DFT results

At the GW (G0W0@r²SCAN) level, YCuO₃ [Pbcm] shows a theoretical E_gap of 2.6 eV.
At the HISS level, a BaVAsO₆(11-20) slab [P312] (d_slab = 7.5 Å) shows a theoretical E_gap of 4.0 eV.
According to r²SCAN+SOC, a Pd₇Cu₄In(001) slab [P-1] (d_slab = 19.8 Å) has a theoretical E_gap of 0.0 eV.
At the DFT-PBEsol level, the (100) surface of BeCu2Br4 [I-42m] (11.2 Å film) shows a theoretical E_gap of 2.3 eV.
Measurements on GdNbO4 (monoclinic fergusonite, C2/c) find a band gap of 4.93 eV (powder, UV-vis diffuse reflectance). According to HISS, tetragonal gadolinium orthoniobate has a theoretical E_gap of 6.3 eV.
Experiment gives HfS2 (phase not stated) a band gap of 1.96 eV (single crystal, 298 K, indirect, E perpendicular to c, optical transmission). At the HSE06+D3(BJ) level, hafnium(IV) sulfide [C2/m] shows a theoretical E_gap of 1.5 eV.
Experiment gives MoN (hexagonal, ordered, P63mc) a band gap of 0 eV (a metal, no gap). According to PBEsol+DMFT, WC-type molybdenum mononitride has a theoretical E_gap of 0.0 eV.
According to DFT-HSE06, the (0001) surface of Au2Ga2Sb [P63/mmc] (19.2 Å film) has a theoretical E_gap of 0.0 eV.
At the HISS+SOC level, the (010) surface of Sr4BiBr5 [C2/m] (9.2 Å film) shows a theoretical E_gap of 1.2 eV.
At the HISS level, a K₂SrCd₂O₄(010) slab [C2/m] (d_slab = 3.7 Å) shows a theoretical E_gap of 3.2 eV.
At the DFT-HSE06 level, CrNbCN [R3m] shows a theoretical E_gap of 0.0 eV.
At the DFT-r2SCAN level, the (100) surface of Tl2CdGeS4 [I-42m] (7.7 Å film) shows a theoretical E_gap of 1.6 eV.
According to HISS, an α″-Fe₈N(101) slab (d_slab = 12.4 Å) has a theoretical E_gap of 0.0 eV.
At the DFT-HSE06 level, an Y₂Ni₂Ga(100) slab [Immm] (d_slab = 8.3 Å) shows a theoretical E_gap of 0.0 eV.
Experiment gives bulk BaAl2S4 (cubic, Pa-3) a band gap of 4.1 eV. According to r²SCAN+D4, a barium aluminum sulfide(100) slab [I422] (d_slab = 3.8 Å) has a theoretical E_gap of 3.5 eV.
Experimentally, bulk La2Sb (I4/mmm) has a band gap of 0 eV (a metal, no gap). According to DFT-PBEsol, the (100) surface of La2Sb [Pnma] (10.3 Å film) has a theoretical E_gap of 0.0 eV.
At the PBEsol+U level, ordered Ba₀.₅Sr₀.₅CdCr₂O₈ [P-4m2] shows a theoretical E_gap of 2.3 eV.
At the HISS level, a Ca₂Au₆Sb(10-10) slab [P-3m1] (d_slab = 16.5 Å) shows a theoretical E_gap of 0.0 eV.
According to DFT-r2SCAN, Rb₂NaRhF₆ [Fm-3m] has a theoretical E_gap of 2.6 eV.
At the DFT-HSE06 level, a Pd₅Ag(110) slab [P4/mmm] (d_slab = 11.7 Å) shows a theoretical E_gap of 0.0 eV.
According to HSE06+D3, a two-dimensional structure of YInI₆ [C2] (1L) has a theoretical E_gap of 2.8 eV.
According to MGGAC, a HfTaGe(001) slab [P4/nmm] (d_slab = 22.2 Å) has a theoretical E_gap of 0.0 eV.
At the HISS level, OsTlO₃ [R-3] (remark: doubtful: the gap is so narrow that the bands may be crossed or inverted) shows a theoretical E_gap of 0.1 eV.
According to optB88-vdW, a (0001) film of Sc6Sn2O (about 10 Å thick (on the ordered crystal's own axes), with Al for the outermost Sc) has a theoretical E_gap of 0.0 eV.